Computed values

We ran PBE+D3(BJ) on SnPtS4 (space group #164) ((0001) plane strained biaxially by +2%) and found that its cell volume per atom is 20 A^3/atom. When Ca2OBr2 (space group #65) is calculated with SevenNet-0 (machine-learned potential), the frequency of the lowest Γ-point optical mode (negative values denote imaginary frequencies) is -46.80 cm^-1. When MgZnO2 (space group #115) (-2.4% (110) biaxial strain, out-of-plane dimension fixed) is calculated with WC, the average electron effective mass is 0.26 mₑ. We ran LDA on Na2HCl (space group #166) and found that its ΔE_f is -1.2 eV per atom. When AuCuSb (space group #129) is calculated with PET-OMat-S (machine-learned potential) (remark: without LO-TO splitting), the maximum zone-center phonon frequency (no LO-TO splitting) is 185 cm^-1. We ran LDA on zincblende SiGe (space group #216) (remark: without LO-TO splitting) and found that its maximum zone-center phonon frequency (no LO-TO splitting) is 412 cm^-1. When Si0.5Ge0.5 (diamond-type random alloy, Fd-3m) is measured, the highest zone-centre phonon is 490 cm⁻¹ (film, 300 K, Raman scattering). We ran PBEsol+D3 on RbO (space group P-62m) and found that its cell volume per atom is 20 A^3/atom. We ran revTPSS on rocksalt cadmium selenide (remark: doubtful) and found that its near-Fermi-level density of states (DOS, window half-width ≈ 0.2 eV) is 0.116 states/eV per atom. We ran PBEsol on pyrite-type platinum diantimonide (space group #205) (remark: without LO-TO splitting) and found that its maximum zone-center phonon frequency (no LO-TO splitting) is 193 cm^-1. Experimentally, PtSb2 (Pa-3) has a highest zone-centre phonon of 202 cm⁻¹ (single crystal, 295 K, far-infrared reflectivity). We ran PBEsol on B2 ZnSc (space group #221) and found that its near-Fermi-level density of states (DOS, window half-width ≈ 0.2 eV) is 0.948 states/eV per atom and its average v_F is 3.493 10⁵ m/s. We ran PBEsol on PtNiAl3 (space group #156) and found that its near-Fermi-level density of states (DOS, window half-width ≈ 0.2 eV) is 0.211 states/eV per atom, its free-carrier plasma energy averaged over all directions is 5.355 eV, its bare in-plane plasma frequency ω_p,ab is 5.780 eV, its unscreened plasma frequency along c is 4.383 eV, its ⟨ρλ⟩ (orientational average) is 15.69 10⁻¹⁶ Ω m² and its in-plane ρλ product is 13.41 10⁻¹⁶ Ω m². We ran PBEsol on a sheet of Mo2S3Se (-1% biaxial strain in its plane) (remark: doubtful) and found that its conduction band minimum below the vacuum level is 3.8 eV.